Calculated properties

Formula & Space group & System & observed & Theory & Remark & Result \\
\hline
IrSn$_{2}$ & No. 225 & (311) slab, t$_{film}$ = 5.7 Å & - & HSE06 hybrid DFT & doubtful: it includes the strain energy of another functional's geometry & surface energy 1.24 J/m2 \\
Pd$_{5}$Sn$_{2}$ & No. 72 & (010) slab, t$_{film}$ = 12.5 Å & - & PET-OMAD-S (machine-learned potential) & - & surface energy 1.52 J/m2 \\
NaFeF3 & Pnma & - & ordered moment 4.246 μB (for Fe, 2 K, neutron powder diffraction) & HISS & - & largest spin moment on one atom 3.607 μB \\
TiNiAl$_{2}$ & No. 63 & (001) slab, t$_{film}$ = 15.6 Å & - & r2SCAN meta-GGA & - & density of states within about 0.2 eV of the Fermi level 0.660 states/eV per atom \\
HfP$_{2}$O$_{6}$F$_{2}$ & No. 164 & nanosheet, layer count 3 & - & HISS+SOC & - & calculated band gap 7.85 eV \\
ordered InTe$_{0.5}$Se$_{0.5}$ & No. 8 & nanosheet, layer count 4 & - & r2SCAN+D3(BJ) & - & hole mass (harmonic mean over directions) 0.564 m_e \\
Tl$_{2}$TeCl$_{2}$Br$_{4}$ & No. 12 & - & - & mTASK & - & mean electron effective mass 0.90 m_e \\
NbGe & P213 & (001) surface, 10.2 Å film & - & HSE06 hybrid DFT & - & work function 4.08 eV \\